Calculated properties

At the GW (G0W0 from PBE) level, Al2PAs (R3m) (+4.5% biaxial strain in the (0001) plane, other dimensions held) shows a theoretical direct band gap of 2.275 eV.

At the MACE-MPA-0 (machine-learned potential) level, nickel (+1.5% shear deformation between [110] and [001]) shows a strain-induced change in total energy of 1.043 meV per atom and a shear component of the stress tensor of 2.037 GPa.

At the DFT (PBEsol) level, FeB-type hafnium monosilicide shows a mass per unit volume of 10.28 g cm⁻³, an average nearest-neighbour interatomic distance of 2.568 Å, a cell parameter a of 6.823 Å, a unit-cell parameter b of 3.760 Å, a c of 5.202 Å and an average nearest-neighbor distance at the 7-coordinate Hf site of 2.733 Å. When it is measured, the density is 10.27 g/cm³ (FeB type) and a = 6.889, b = 3.772, c = 5.223 Å (diffraction, on the paper's own axes).

According to DFT (PBE), CuO (F-43m) has a bulk modulus B_0 of 134 GPa.

At the PET-OMat-S (machine-learned potential) level, ordered CdS0.5Te0.5 (#156) (remark: without LO-TO splitting) shows a highest phonon wavenumber at q = 0 (without LO–TO splitting) of 240 1/cm.

According to DFT (PBE), CsCdF2I (Pmmm) (-1% biaxial strain in the (001) plane) has a conduction-band effective mass of 0.37 m_e.

According to GW (G0W0 from LDA), zinc-blende gallium(III) nitride (#216) has a theoretical direct band gap of 3.279 eV. In the lab, it shows a band gap of 3.23 eV (cubic, 300 K).

According to revPBE+D3(BJ), rubidium auride (#221) (ε_biax = +1.5% in the (001) plane) has a theoretical band gap of 0.54 eV.

At the DFT (PBE) level, La2NiSiO6 (P-1) shows a magnetization M of 0.20 μ_B/atom.

At the DFT (PBE) level, Ir2PtNiSi4 (#6) (ε_biax = -0.8% in the (100) plane) shows a longest center-to-vertex distance in the Ir coordination polyhedron of 2.960 Å and a strain perpendicular to the (100) plane of 0.591 %.

According to r2SCAN meta-GGA, Pd8Pb3Si (P-6m2) has a density of states within about 0.4 eV of the Fermi energy of 0.445 states/eV per atom.

According to DFT (PBEsol), gallium antimonide (using the InSb cell parameters) has a longitudinal acoustic velocity (polycrystalline average) of 3.166 km/s, a transverse elastic wave velocity in the polycrystal of 2.184 km/s and a Debye temperature derived from elastic moduli of 217.1 K. In the lab, unstrained GaSb (zincblende, F-43m) shows a Debye temperature of 266 K (300 K).

According to DFT (PBEsol), sodium thioantimonate(III) (#161) (pressure: 2 GPa) has a volume change of -6.494 %.

According to PET-MAD-S 1.6 (machine-learned potential), HfWN2 (#187) (-0.8% strain applied along the [0001] axis) has a strain-induced change in total energy of 1.144 meV per atom and a uniaxial normal stress (compression negative) of -4.221 GPa.

According to DFT (PBEsol), Ta3VC4 (#11) has a cell parameter a of 5.359 Å, a unit-cell parameter b of 3.098 Å, a c of 10.25 Å, a mass per unit volume of 12.71 g cm⁻³, an average nearest-neighbour interatomic distance of 2.160 Å and a β (conventional cell) of 99.80 deg.

According to DFT (PBE), ordered In0.5Ga0.5P (#8) (+1.5% strain applied along the [100] axis) has a cell parameter a of 15.25 Å, a unit-cell parameter b of 4.029 Å, a c of 9.635 Å, a mass per unit volume of 4.310 g cm⁻³, an average nearest-neighbour interatomic distance of 2.440 Å and a shortest P–neighbor distance in the first coordination shell of 2.361 Å.

According to vdW-DF-C09, 3R beta-diindium triselenide has a ΔH_f of -0.53 eV/atom. Measurements on In2Se3 (phase not stated) find a formation enthalpy of -326.4 kJ/mol, or -0.6766 eV/atom (298.15 K).

According to DFT-LDA, Ga2CS (#156) (ε_biax = +3% in the (0001) plane) has an average volume per atom of 16.2 Å³/atom.

At the MACE-MPA-0 (machine-learned potential) level, EuCaMn4P4 (P2/m) (-1.6% biaxial strain in the (001) plane) shows an average volume per atom of 16.7 Å³/atom.

At the MS2 level, Co2CuAl (#187) (remark: doubtful: it includes the strain energy of another functional's geometry) shows a ΔH_f of -0.09 eV/atom.

According to DFT (PBEsol), In7P5As2 (#160) (+1.2% strain applied along the [0001] axis) has a strain-induced change in total energy of 1.152 meV per atom and a uniaxial normal stress (compression negative) of 1.198 GPa.

According to r2SCAN0, indium(III) nitride has a theoretical direct band gap of 1.491 eV. Measurements on it find a band gap of 0.68 eV (300 K, direct).

According to PBE+D4, AgLi2F3 (#71) (pressure: 4.5 GPa) has a conduction-band effective mass of 0.69 m_e.

According to DFT (PBEsol), half-Heusler HfPtGe (#216) has a direction-averaged hole mass m_h (harmonic mean) of 0.317 m_e, an isotropic shear modulus μ (Hill approximation) of 65.78 GPa, a polycrystalline Young's modulus (Hill) of 174.1 GPa, an elastic stiffness constant C11 of 227.5 GPa and an elastic stiffness constant C12 of 133.1 GPa.

According to r2SCAN meta-GGA, Co3Bi4O6F6 (#1) has a magnetization M of 0.16 μ_B/atom.

At the MACE-MPA-0 (machine-learned potential) level, Ga4Al3N4Sb3 (Cm) (remark: doubtful: it relaxed to a cell whose proportions differ from the given one's by over 8%) shows a bulk modulus B_0 of 77 GPa.

At the DFT-LDA level, Y2ScInN4 (#166) shows a cell parameter a of 3.327 Å, a c of 31.88 Å, a mass per unit volume of 6.415 g cm⁻³ and an average nearest-neighbour interatomic distance of 2.318 Å.

According to DFT (PBE), Co4GeTi (#187) (pressure: 5 GPa) has a density of states within about 0.2 eV of the Fermi energy of 1.018 states/eV per atom.

At the DFT (PBE) level, NaBiTe2 (#156) shows a direction-averaged hole mass m_h (harmonic mean) of 0.351 m_e.

At the rVV10 level, GeBiSbTe4 (R-3m) shows an average volume per atom of 33.2 Å³/atom.

At the DFT (PBEsol) level, BaSrHfSnO6 (#216) (-0.75% strain applied along the [110] axis) shows an average volume per atom of 13.8 Å³/atom.

According to PET-OMAD-S (machine-learned potential), dolomite CaMgC2O6 (#148) (under biaxial strain of -3.6% in the (0001) plane, other dimensions fixed) has a strain-induced change in total energy of 25.26 meV per atom and an average in-plane stress (σ_xx + σ_yy)/2 (tensile > 0) of -11.53 GPa.